- Hf2GaC [P63/mmc, hexagonal]: r²SCAN shear modulus 110 GPa, Young's modulus 265 GPa
- NaRhSeS [R3m], (0001) surface: r²SCAN+rVV10 (remark: may be polar) surface energy per unit area 0.7 J m⁻²
- ZnTa2O6 [R3]: r²SCAN shear modulus 73.8 GPa, Young's modulus 191 GPa
- BaSrZnGaPO3 (001) [P4/nmm, tetragonal]: r²SCAN+rVV10 semilocal ionization energy 1.99 eV, semi-local DFT electron affinity (EA) 0.74 eV
- Ga2AlN3 [P-4m2, tetragonal]: HSE06 theoretical minimum vertical gap between the valence and conduction bands 3.20 eV, theoretical band gap including spin-orbit coupling 3.19 eV [experiment: Ga2AlN3 (alloy, P63mc): band gap 4.09 eV (film, photoluminescence peak)]
- Zr3(CN2)N3 [Pmmm, orthorhombic]: r²SCAN volume 14 Å3/atom
- Zr2FeCo5B2 [P4/mbm, tetragonal]: r²SCAN volume 11 Å3/atom
- TlCuZn7Be7S16 [R3m, rhombohedral]: r²SCAN shear modulus 42 GPa, Young's modulus 108 GPa
- Hf5N4 [I4/m], (310) surface: r²SCAN surface energy per unit area 1.8 J m⁻²
- ZnBeS2 [I-42d, tetragonal]: HSE06+D3 E_f -1.1 eV atom⁻¹
- Ba2CBi [I-42d]: r²SCAN+rVV10 E_f -0.8 eV atom⁻¹
- Sr2InTaO6 [P21/c]: DD-r²SCANH with spin-orbit coupling energy by which the lowest direct gap exceeds the band gap with the DD-r2SCANH functional 0.14 eV
- Hf4C3 [Pm-3m, cubic]: r²SCAN volume 14 Å3/atom
- RbInSb [C2/m]: HSE06 theoretical minimum vertical gap between the valence and conduction bands 0.68 eV, theoretical band gap including spin-orbit coupling 0.38 eV
- LaLuB2O6 [P-1, triclinic]: r²SCAN mass density 6.22 g/cm^3, E_compound − E_competing phases 33 meV per atom, cohesive energy Ec 7.07 eV atom⁻¹
- Nb4Ge4Sb3Te [P4mm, tetragonal]: r²SCAN volume 19 Å3/atom
- NiGaF7 [P-1, triclinic]: r²SCAN+rVV10 E_f -2.1 eV atom⁻¹
- BiAsSe3 [P21/c]: r²SCAN+D4 E_f -0.2 eV atom⁻¹
- Fe2W2MoO12 [Pbcn, orthorhombic], element: Li: r²SCAN+U theoretical band gap after filling with lithium 2.33 eV
- KCuIn2S4 [R3m, rhombohedral]: r²SCAN+rVV10 volume 21 Å3/atom
- NaAlHfO4 [Pnma, orthorhombic]: HSE06 E_f -3.0 eV atom⁻¹
- La2BeGeO6 [R-3, rhombohedral]: r²SCAN magnetization M 0.0 Bohr magnetons per atom
- garnet-type Ca3Lu2Ge3O12: r²SCAN+U, scaled to measurement Mn²⁺ luminescence energy from r2SCAN+U 2.07 eV
- Sr5Cu12MnSi6Se24 [C2], (010) surface: r²SCAN surface energy per unit area 0.2 J m⁻²